First-principles data

Q: What does r2SCAN+D4 give for AsSb in R3m, no. 160?
A: The net magnetization is 0.00 μB per atom.

Q: What does r2SCAN+rVV10 give for ordered HgTe0.75S0.25 in I-42m, no. 121?
A: The E_f is -0.16 eV per atom.

Task: estimate the PBEsol result for Hf5Sb3 in Pnma.
Answer: net magnetization 0.00 μB per atom

Task: estimate the the study of a defect (r2SCAN, against HSE06's band edges) result for Pd replacing Y in O9Ti3Y2 in Pnma, no. 62.
Answer: energy of formation of the defect with the Fermi energy at the gap centre, in the growth limit that favours it 1.58 eV

Task: estimate the G0W0@r2SCAN, before the exciton result for BaCaSi in Pnma, no. 62.
Answer: calculated E_g (G0W0, no excitonic correction) 0.73 eV

Q: What does r2SCAN give for FeSi-type CoSi?
A: The mass density is 6.86 g/cm3, the signed distance to the hull of all other phases (positive above) is -104 meV/atom, the atomization energy per atom is 5.18 eV per atom and the D(E_F) is 0.14 per eV per atom.
Experiment gives CoSi (P213) a density of 6.571 g/cm³ (FeSi type, X-ray).

Q: What does r2SCAN give for a (311)-oriented surface of cubic O4Ru?
A: The surface energy per unit area is 0.07 J/m2.

Q: What does r2SCAN give for Fe2Zn5 in C2/m, no. 12?
A: The G is 43 GPa and the Young's modulus is 114 GPa.

Q: What does r2SCAN give for a (111)-oriented surface of Cu3Au-type InNi3?
A: The r2SCAN-calculated energy of nondissociative adsorption of N2 is -0.35 eV.

Q: What does r2SCAN give for NaNbO2 in P6_3/mmc, no. 194?
A: The electronic dielectric constant used for the polaron calculation is 7.78, the static dielectric constant ε_0 in the Fröhlich polaron model is 10.7 and the mean longitudinal optical phonon energy ħω_LO is 61 meV.

Task: estimate the r2SCAN result for O6PbTi2 in Pbcn, no. 60.
Answer: mass density 6.54 g/cm3, signed distance to the hull of all other phases (positive above) 13 meV/atom and atomization energy per atom 5.77 eV per atom

Q: What does r2SCAN give for a (10-12)-oriented surface of C2CrSc in P6_3/mmc, no. 194?
A: The r2SCAN-calculated hydrogen adsorption energy ΔE_H is -1.25 eV.

Q: What does r2SCAN+rVV10 give for MnPSe3 in R-3, no. 148?
A: The maximum magnetic moment on an individual atom is 4.38 Bohr magnetons, the magnetization is 0.00 T and the energy of the lowest non-ferromagnetic order relative to the ferromagnetic state is -45 meV per magnetic atom.
In experiments on it, the ordered moment is 4.67 μB (for Mn, give or take 0.15, at 15 K, by neutron total scattering, on a powder).

Task: estimate the an optimally tuned hybrid (PBE-based) result for C4O2S4 in P21/c.
Answer: excess of the minimum direct energy gap over E_g as predicted by the optimally tuned hybrid 0.02 eV, tuned short-range Fock exchange fraction α 42.5 % and ⟨r²⟩ − ⟨r⟩² of the Wannier function used for tuning 6.92 Å²

Task: estimate the r2SCAN result for the (101) surface of Mg14AgAl in P4/mmm (remark: on the Mg7Ag side of (101), next to Mg).
Answer: r²SCAN barrier height E_b for dissociative chemisorption of gaseous H2 0.836 eV, dissociative chemisorption energy of H2 with fragments on neighbouring sites at the r²SCAN level -0.23 eV and r2SCAN transition-state energy for H2 dissociation 0.84 eV

Q: What does r2SCAN+rVV10 give for KV2Te3 in R-3m?
A: The E_f is -0.71 eV per atom.

Task: estimate the r2SCAN+rVV10 result for a (0001)-oriented surface of ordered In0.5Ga0.5O in R-3m, no. 166 (remark: may be polar).
Answer: surface energy per unit area 1.91 J/m2

Task: estimate the the study of adsorption in HSE06 (starting from r2SCAN's structures) result for a (131)-oriented surface of Ca5O6Sr in C2/m, no. 12.
Answer: fluorine adsorption energy calculated with the HSE06 hybrid functional 1.108 eV

Q: What does r2SCAN give for AlAuS2 in I-42d, no. 122?
A: The E_f is -0.71 eV per atom.

Q: What does r2SCAN give for the (100) surface of MgHf3N4 in Pm-3m (remark: on the MgHfN2 side of (100), O next to Hf, H to Hf and N)?
A: The r2SCAN E_act for H2O_ads dissociation is 0.03 eV and the r2SCAN transition-state energy for H2O dissociation is -0.753 eV.

Task: estimate the r2SCAN result for the (01-12) surface of Zr8O2N3 in R-3m (remark: on the Zr2N side of (01−12), with the saddle 0.09 eV below the gas).
Answer: r²SCAN barrier height E_b for dissociative chemisorption of gaseous H2 0 eV

Q: What does HSEsol give for Ag7Al8LiMg16Te32 in I-42m, no. 121?
A: The cell volume per atom is 31.4 A^3/atom.

Task: estimate the the study of a defect (r2SCAN, along one configuration coordinate) result for Cr on Bi's site in Bi12SnO20 in I23.
Answer: full width at half maximum of the defect emission at room temperature 0.66 eV and Huang-Rhys factor of the defect 22.5

Q: What does r2SCAN give for AsBa2 in P-3m1, no. 164?
A: The cell volume per atom is 54.1 A^3/atom.
When AsBa2 (I4/mmm) is measured, the volume is 38.07 Å³/atom (diffraction).

Task: estimate the HSE06+D3 result for BrI6Ta3Te in P3m1, no. 156.
Answer: net magnetization 0.00 μB per atom

Q: What does r2SCAN give for Ag3AlIn3 in R-3, no. 148?
A: The E_f is 0.03 eV per atom.

Task: estimate the r2SCAN result for Ag2CuTaTe4 in P-42m, no. 111.
Answer: G 13 GPa and Young's modulus 34 GPa

Q: What does r2SCAN+DMFT at 600 K with a fixed double counting, paramagnetic give for CoHfPt2 in P4/mmm, no. 123 (double counting: fixed, kelvin: 600)?
A: The PM-state E_gap (DMFT) is 0.0 eV.

Task: estimate the r2SCAN result for TlMnTeO6 in P312.
Answer: cell volume per atom 13.0 A^3/atom

Q: What does DD-RSH-CAM with spin-orbit coupling give for AgTe2Y in P-42_1m, no. 113?
A: The calculated E_g is 1.47 eV.

Task: estimate the r2SCAN result for O2Si in Fd-3m, no. 227.
Answer: mass density 1.97 g/cm3, signed distance to the hull of all other phases (positive above) 25 meV/atom and atomization energy per atom 6.45 eV per atom
Measurements on it find a density of 2.2 g/cm³ (β-cristobalite, high-temperature form). Measurements on O2Si (phase not stated) find a cohesive energy of 1864.9 kJ/mol (enthalpy of atomisation at 298 K).

Task: estimate the HSE06, as a correction to r2SCAN+rVV10 result for a (001)-oriented surface of F7K3Zn2 in I4/mmm, no. 139.
Answer: IP (HSE06) 6.94 eV and depth of the HSE06 conduction band edge below the vacuum level at the most stable surface 0.26 eV